Experiment gives CaGeO3 (P-1) a formation enthalpy of -1280 kJ/mol (298 K, thermochemical tables). orthorhombic calcium metagermanate perovskite was studied in HSE06, where its E_form equals -2.30 eV per atom.
Within r²SCAN, Nb6O (space group P42/mnm) is found to have an E_form of -0.56 eV per atom.
Ir4ZnAl3 (space group Pmmm, no. 47) was studied in r²SCAN, where its shear elastic modulus equals 133 GPa and its elastic modulus (E) equals 339 GPa.
ordered NiGa0.5Al0.5 (space group Fm-3m, no. 225) (pH: 7) was studied in a Pourbaix diagram (r2SCAN, with tabulated energies of ions and oxides), where its Pourbaix decomposition energy at pH 7 and 0 V equals 0.99 eV per atom, its dissolved plus gaseous atom fraction on an O- and H-free basis (pH = 7, E = 0 V) equals 0.00 % and its V(O-containing solid products)/V(parent) at pH 7, E = 0 V equals 1.7.